cubic barium stannate (Pm-3m); HSE06 hybrid DFT; computed smallest valence-to-conduction band separation at the same k-point 3.08 eV [lab value: smallest direct gap = 3.5 eV (cubic perovskite, approximate)]
NiZn4 (P2_13), spin-orbit: if heavy; r2SCAN meta-GGA; electrical resistivity of a square nanowire 8 nm wide at room temperature (r2SCAN, with any SOC correction) 35.6 μΩ cm
ordered Ge0.5Si0.5O2 (I-4); HSE06 hybrid DFT; computed smallest valence-to-conduction band separation at the same k-point 6.83 eV
V3B4(1 1 0) surface (Immm); r2SCAN meta-GGA; E_surf 3.23 J/m²
Ti3C2N (Immm); r2SCAN meta-GGA; net magnetic moment μ 0.00 Bohr magnetons per atom
AgZnGaSe3 (Cm); r²SCAN+rVV10, harmonic; lowest zone-center optical phonon frequency from r2SCAN (imaginary modes shown as negative) 32 cm-1; largest vibrational wavenumber at the Brillouin-zone centre (r2SCAN, LO shift omitted) 271 cm-1; minimum r2SCAN phonon frequency at cell-doubling zone-boundary points (negative if imaginary) 24 cm-1; phonon ω_min (r2SCAN, negative if imaginary, else 0) 0 cm-1; highest r2SCAN phonon frequency 289 cm-1; average phonon frequency ⟨ω⟩ calculated with r2SCAN 145 cm-1
PtAg (P-6m2); r²SCAN+rVV10; net magnetic moment μ 0.00 Bohr magnetons per atom
Na2Zn2Si2O7 (Ama2); TASK; computed TASK band gap indirectness (E_dir − E_g) 0.32 eV
CaYZn4 (Imm2); r²SCAN, from the Fermi surface; mean plasma energy ħω_p 4.33 eV
Sb2SeS2 (R-3m); perturbation theory (r²SCAN); ε_∞ (AMSET input) 17.4
Sc3Hf4N8 (C2/m); r2SCAN meta-GGA; shear modulus G 168 GPa; modulus of elasticity in tension 403 GPa
Hf2TiN3 (P-3m1); r2SCAN meta-GGA; net magnetic moment μ 0.00 Bohr magnetons per atom
Rb2OsO5 (I4mm), gap: own; r²SCAN with the gap of VASP's r²SCAN, with independent particles; optical constant n of the film at a wavelength of 193 nm 1.59; imaginary part of the film's refractive index at 193 nm 0.07
Y3GaC (Pm-3m); r2SCAN meta-GGA (remark: only rough, in a semimetal); middle principal plasma frequency normalised by the highest 1
Ga2Al2Sb2O9 (Pbam); r²SCAN+U; four-phonon scattering fraction for heat-carrying modes at room temperature from the Boltzmann transport equation with r2SCAN+U 19.0 %
Li2ZrWO6 (R3); r2SCAN meta-GGA; formation energy from the elements -2.77 eV/atom
ordered MgTe0.75Se0.25 (P-4m2); r²SCAN+rVV10 with independent particles and HSE06's gap, at long wavelengths; independent-particle birefringence Δn in the long-wavelength limit 0.010; independent-particle refractive index in the long-wavelength limit 2.23
HgCd2Te3(1 1 0) surface (Cmc2_1); r²SCAN+rVV10; E_surf 0.28 J/m²
Ti5CN4 (C2/m); r2SCAN meta-GGA; net magnetic moment μ 0.00 Bohr magnetons per atom
L21 HoCu2In; r2SCAN meta-GGA; cell volume per atom 17.6 Å³/atom [lab value: volume = 17.77 Å³/atom (diffraction)]
Zr5Si3N(10-10) surface (P6_3/mcm); r2SCAN meta-GGA; E_vac − E_F 4.30 eV
hollandite-type KMn6O12 (I4/m); r2SCAN meta-GGA; formation energy from the elements -2.09 eV/atom
LaNi2Al5 (Immm); isotropic Eliashberg theory in r²SCAN; superconducting critical temperature T_c (isotropic Migdal–Eliashberg, r2SCAN, with any spin–orbit coupling correction) 0.0 K
β-platinum dioxide; r²SCANh; computed energy band gap 1.63 eV [lab value: PtO2 (P-3m1): band gap = 1.3 eV (film, optical)]